Ti2RhNiAg2Al2 (P4mm) was studied in PET-OMat-S (machine-learned potential), where its average volume per atom equals 15.4 Å³ per atom.

C₃Cr₄N₃V₂ (P3m1) was studied in PET-OMat-S (machine-learned potential), where its average volume per atom equals 8.3 Å³ per atom.

Within vdW-DF-C09, WCl6 (R-3) (at 4.5 GPa) is found to have an average volume per atom of 20.4 Å³ per atom. Experiment gives WCl6 (R-3) at ambient pressure a volume of 25.50 Å³/atom (diffraction).

Within r2SCAN, the lanthanum lead titanium oxide La₂PbTiO₆ (R3) is found to have an average volume per atom of 15.5 Å³ per atom.

SnTe (Pnma) was studied in BEEF-vdW, where its average volume per atom equals 35.6 Å³ per atom. In the lab, SnTe (Fm-3m) shows a volume of 31.11 Å³/atom (diffraction).

Within PET-OMat-S (machine-learned potential), the magnesium nickel palladium germanide Mg₄NiPdGe₂ (P6̄m2) is found to have an average volume per atom of 17.5 Å³ per atom.

the nickel iridium palladium germanide Ni₄IrPdGe₂ (P4̄m2) was studied in HSE03, where its average volume per atom equals 12.3 Å³ per atom.

Within r2SCAN, the Ti-Co-Pd compound TiCo₃Pd₅ (Imm2) is found to have an average volume per atom of 13.8 Å³ per atom.

CGeSi (Ima2) was studied in HSE06, where its average volume per atom equals 13.5 Å³ per atom.

MgAl2SiO6 (P-3m1) was studied in r2SCAN+D3(BJ), where its average volume per atom equals 9.9 Å³ per atom.

COS (carbonyl sulphide) (R3m) (at 0.5 GPa) was studied in LDA, where its average volume per atom equals 17.3 Å³ per atom.

Within PET-OMat-S+D3(BJ) (machine-learned potential), Cd3MgS2Te2 (Pmm2) (+0.8% biaxial strain in the (100) plane) is found to have an average volume per atom of 29.2 Å³ per atom.

Within r2SCAN, GaIn₃S₂Te₂ (F222) (at 4.5 GPa) (remark: doubtful: the k-mesh, or the interpolation on it, may be too coarse) is found to have an average volume per atom of 25.0 Å³ per atom.

the indium manganese nickel selenide InMn₄NiSe₈ (F4̄3m) was studied in PET-OMat-S (machine-learned potential), where its average volume per atom equals 21.9 Å³ per atom.

Within r2SCAN, BaCu2SiSe4 (I222) (-0.8% uniaxial strain along [100]) is found to have an average volume per atom of 25.5 Å³ per atom.

Pd2S3 (R-3) was studied in PBEsol, where its average volume per atom equals 18.0 Å³ per atom.

Al₄As₃CdSbSe (Pm) (+0.75% biaxial strain in the (100) plane) was studied in r2SCAN, where its average volume per atom equals 25.4 Å³ per atom.

the Pt-Ag compound PtAg (Pmmn) was studied in PBEsol, where its average volume per atom equals 15.7 Å³ per atom.

Within mBEEF, BaVS₃ (barium vanadium trisulfide) (Pm3̄m) (at 2 GPa) (remark: doubtful) is found to have an average volume per atom of 21.2 Å³ per atom. In experiments on BaVS3 (P63/mmc) at ambient pressure, the volume is 21.97 Å³/atom (diffraction).

Within PET-MAD-S 1.6 (machine-learned potential), NiP₃Si₂ (Imm2) (+1.5% uniaxial strain along [001]) is found to have an average volume per atom of 17.3 Å³ per atom.

Within PBEsol, the calcium cobalt iron germanide CaCoFeGe₂ (I4̄m2) is found to have an average volume per atom of 15.8 Å³ per atom.

Within r2SCAN, the strontium calcium oxide SrCaO₄ (C2/m) is found to have an average volume per atom of 13.8 Å³ per atom.

Within r2SCAN, the indium gold antimonide In₃Au₂Sb₅ (C2/m) is found to have an average volume per atom of 26.1 Å³ per atom.

CdMg₅SSe₅ (P3m1) was studied in HSE06, where its average volume per atom equals 26.1 Å³ per atom.

Within PBEsol, the palladium platinum cadmium selenide Pd₂PtCd₂Se₈ (C2/m) is found to have an average volume per atom of 22.5 Å³ per atom.

Within PET-OMat-S (machine-learned potential), La2AlLuO6 (Pm) is found to have an average volume per atom of 16.8 Å³ per atom.

Within HSE06, CaZn2Ga (R-3m) is found to have an average volume per atom of 21.5 Å³ per atom.

the W-Cu-Al compound WCuAl (Imma) was studied in MACE-MPA-0 (machine-learned potential), where its average volume per atom equals 13.6 Å³ per atom.

the manganese antimonide Mn₃Sb (Cmcm) was studied in r2SCAN, where its average volume per atom equals 18.2 Å³ per atom.

Within PET-OMAD-S (machine-learned potential), the cadmium zinc sulfide Cd₃Zn₂S₅ (I4̄m2) is found to have an average volume per atom of 22.4 Å³ per atom.

Within PBEsol, Ti5ZnSn2 (I4/mmm) is found to have an average volume per atom of 17.2 Å³ per atom.

Within mBEEF, In6AlP3As4 (R3m) is found to have an average volume per atom of 21.1 Å³ per atom.